| crystal | symmetry | system | measured | method | remark | result |
|---|---|---|---|---|---|---|
| Sn3SeTe2 | P-3m1 | on the lattice of Ge3SeTe2 | - | GGA-PBEsol | - | lowest optical phonon frequency at Γ (imaginary shown as negative) 84.49 1/cm |
| Sr3Lu4O9 | R3, rhombohedral | - | - | GGA-PBEsol | - | static dielectric constant ε_0 17 |
| BaSrBiI | R3m, rhombohedral | - | - | PET-OMat-S (machine-learned potential) | - | formation energy from the elements -1.3 eV atom⁻¹ |
| Rb4NbO4 | C2/m, monoclinic | - | - | r²SCAN | without LO-TO splitting | maximum zone-center phonon frequency (no LO-TO splitting) 709 1/cm |
| Li3CrMo2O6 | C2/m | - | - | LAK | not the ground state; doubtful: it includes the strain energy of another functional's geometry | mixing enthalpy with respect to R-3m LiMoO2 and R-3m LiCrO2 28.83 meV atom⁻¹ |
| ZrVC | C2/m | on the lattice of ZrTiC | - | HSE | - | theoretical electronic band gap 0.0 eV |
| Hg3Mg2Zn2Se7 | P1, triclinic | - | - | PET-OMat-S (machine-learned potential) | - | formation energy from the elements -0.6 eV atom⁻¹ |
| Ba2MgInAu4Zn4 | C2/m, monoclinic | - | - | vdW-DF2 | - | DOS within ~0.4 eV of E_F 0.426 states/eV per atom |
| MgCrO2 | P4/mmm, tetragonal | - | - | LDA+SOC | not the ground state | net spin moment 0.9 μB per atom |
| Ge3STe2 | Cm | - | - | BEEF-vdW | - | conduction-band effective mass 0.24 m_e |
| Y2TiNiCu2Al3 | Amm2, orthorhombic | - | - | r²SCAN+rVV10 | - | DOS within ~0.2 eV of E_F 0.824 states/eV per atom |
| Ti8Hg | I4/mmm | - | - | r²SCAN | - | formation energy from the elements 0.0 eV atom⁻¹ |
| stannous sulfide | Cmc21, orthorhombic | under 1 GPa | SnS (orthorhombic (GeS-type, Pnma)) at ambient pressure: band gap 1.16 eV (single crystal, 20 K, x-polarised optical absorption) | TASK | - | theoretical electronic band gap 1.3 eV |
| SbRh3 | Pm-3m, cubic | (001) plane strained biaxially by +2.4% | - | HISS | - | theoretical electronic band gap 0.0 eV |
| Li2ZnSi | F-43m, cubic | - | - | r²SCAN | - | conduction-band effective mass 0.43 m_e |
| ZrHf3Al2C2 | P3m1, trigonal | - | - | r²SCAN | - | DOS within ~0.2 eV of E_F 0.292 states/eV per atom |
| Cd2HgSe3 | Cc | - | - | GGA-PBEsol | - | lowest optical phonon frequency at Γ (imaginary shown as negative) 25.20 1/cm |
| LaNiCuGa | R3m, rhombohedral | uniaxial [1-100] strain of -1.5% | - | LDA | - | DOS within ~0.2 eV of E_F 0.697 states/eV per atom; mean magnitude of the group velocity on the Fermi surface 4.093 10⁵ m/s |
| SrAg5 | F-43m | at 1 GPa | - | r²SCAN | doubtful | DOS within ~0.2 eV of E_F 0.469 states/eV per atom |
| Ru2IrNi2Al5 | P4mm, tetragonal | [100] axis strained by +3%, remaining dimensions unchanged | - | GGA-PBEsol | - | theoretical electronic band gap 0.0 eV |
| LaZn5P | P4/mmm | - | - | PET-OMat-S (machine-learned potential) | - | formation energy from the elements -0.1 eV atom⁻¹ |
| ZnH4O2Br2 | C2/m | - | - | DSH | - | theoretical direct gap E_g,dir 6.592 eV |
| D019 Ni3Sn | - | uniaxial [1-100] strain of +1.2% | - | vdW-DF-cx | - | DOS within ~0.2 eV of E_F 0.591 states/eV per atom |
| Mg3NBi | Pm-3m, cubic | - | - | TASK | - | theoretical electronic band gap 2.2 eV |